Computed values

[HSE] wurtzite gallium antimonide: calculated smallest direct gap = 0.270 eV; vs observed: GaSb (P63mc): band gap = 0.84 eV (nanostructure, monochromated valence EELS onset)
[rigid-ion Morse (force field)] Ba₂ZrSnO₆ in P4/mmm, ordered P4/mmm structure with 33% unlike-atom pairs: energy relative to the Fm-3m order = 2.689 meV/atom